rev-vdW-DF2 predicts that GaB5N4As2 [No. 156] (at 2 GPa) has a mean atomic volume of 11 Å^3/atom.
PBEsol gives ordered Ga0.5Al0.5P0.25As0.75 [No. 8] a directional harmonic mean hole mass ⟨1/mh*⟩⁻¹ of 0.200 m_0.
PBE gives SnF2 [No. 92] (started as P212121) a mean atomic volume of 19 Å^3/atom. In experiments on SnF2 (P212121), the volume is 18.11 Å³/atom (diffraction).
PET-OMat-S (machine-learned potential) predicts that LuCuNCl [No. 156] has a mean atomic volume of 18 Å^3/atom.
r²SCAN gives Ir5Ni3Ge4 [No. 25] an average DOS within approximately ±0.4 eV of the Fermi level of 0.543 states/eV per atom.
MACE-MPA-0 (machine-learned potential) predicts that Co3NiSi8 [C2/m] (+0.5% biaxial strain in the (001) plane) has a mean atomic volume of 13 Å^3/atom.
revPBE gives rutile NbO2 a mean atomic volume of 12 Å^3/atom. In the lab, NbO2 (I41/a) shows a volume of 11.59 Å³/atom (diffraction).
PET-OMat-S (machine-learned potential) predicts that ordered ZnSe0.5Te0.5 [No. 26] (Pm order with 67% unlike pairs) has a configurational energy (P3m1 ordering taken as zero) of -11.77 meV per atom.
PW91 predicts that NiAs-type AlAs [P63/mmc] (remark: doubtful: it includes the strain energy of another functional's geometry) has a structural energy difference relative to the Pa-3 form of 115.8 meV per atom.
LDA predicts that ordered In0.5Ga0.25Al0.25P [No. 160] (at 3 GPa) has a mean atomic volume of 22 Å^3/atom.
PBE predicts that TiYSc2O6 [No. 155] has a highest spin magnetic moment among all atomic sites of 0.791 Bohr magnetons.
PBE+D3(BJ) predicts that BeBrCl [Pbam] (-3% uniaxial strain along [001]) has a longest Br bond length in the first coordination shell of 2.179 Å and a ⟨ε⊥⟩ of 0.631 %.
PBE+D3(BJ) predicts that Sb2PAsS6 [No. 8] has an electron band mass of 0.59 m_0.
PBE+D3 gives InAlO3 [No. 161] (+4.5% biaxial strain in the (0001) plane) (remark: doubtful) a directional harmonic mean hole mass ⟨1/mh*⟩⁻¹ of 2.359 m_0.
PBEsol predicts that a sheet of TaS2 has an average DOS within approximately ±0.2 eV of the Fermi level of 0.486 states/eV per atom.
PBE gives VNb2TaO8 [No. 10] (-1.5% biaxial strain in the (100) plane) a length of lattice vector c of 9.545 Å, a mass density of 6.536 g/cm³ and a nearest-neighbor distance averaged over all atoms of 1.972 Å.
PET-OMAD-S (machine-learned potential) gives zinc-blende BeS (-1% uniaxial strain along [001]) a mean atomic volume of 14 Å^3/atom.
PBE gives SnGe2Se3 [No. 164] a mass density of 5.721 g/cm³, a nearest-neighbor distance averaged over all atoms of 2.871 Å, a lattice parameter along the a axis of 4.087 Å, a length of lattice vector c of 10.05 Å and a mean distance between the selenium site and the 6 closest atoms of 2.895 Å.
PBE predicts that Be5Pd [No. 216] (+1% biaxial strain in the (110) plane) has an average DOS within approximately ±0.2 eV of the Fermi level of 0.156 states/eV per atom, an E_strain of 1.943 meV per atom and an average in-plane stress (tensile positive) of 3.409 GPa.
LDA gives a sheet of GeP (+0.5% biaxial strain in its plane) a valence band maximum below the vacuum level of 5.8 eV.
HSE06@PBE predicts that a 2D form of LaOBiS2 (+3% biaxial strain in its plane) has a conduction band minimum below the vacuum level of 4.4 eV.
r²SCAN predicts that Rh [No. 227] has a total magnetic moment per atom of 1.0 μ_B/atom.
LDA gives CaPd5 [No. 191] (on the lattice of SrPd5) a lowest zone-centre optic mode frequency (negative when imaginary) of 58.53 cm^-1.
LAK predicts that Ru3NiSi8 [No. 47] (on the lattice of Co3NiSi8) has an average DOS within approximately ±0.4 eV of the Fermi level of 0.306 states/eV per atom.